DFT results

HSE06 gives CdHg3Te4 (R3m) (P = 2 GPa) a volume of 33.8 Å³ per atom.

PBEsol gives hexagonal cadmium(II) sulfide (-1% strain applied along the [0001] axis) a volume of 24.6 Å³ per atom. Experimentally, unstrained CdS (P63mc) has a volume of 25.12 Å³/atom (diffraction).

PBEsol gives AgCaGaSr (F-43m) a volume of 26.1 Å³ per atom.

PBEsol gives GeHInSr (P3m1) a volume of 21.1 Å³ per atom.

r²SCAN+rVV10 gives Nb3Pt2 (I4/mmm) a volume of 16.5 Å³ per atom.

PBEsol+U predicts that ZnY2GeO6 (R-3) has a volume of 11.0 Å³ per atom.

MACE-MPA-0 (machine-learned potential) predicts that Hf3ZrCN3 (P4/mmm) has a volume of 12.0 Å³ per atom.

r²SCAN gives NaKBr2 (Fm-3m) a volume of 28.5 Å³ per atom.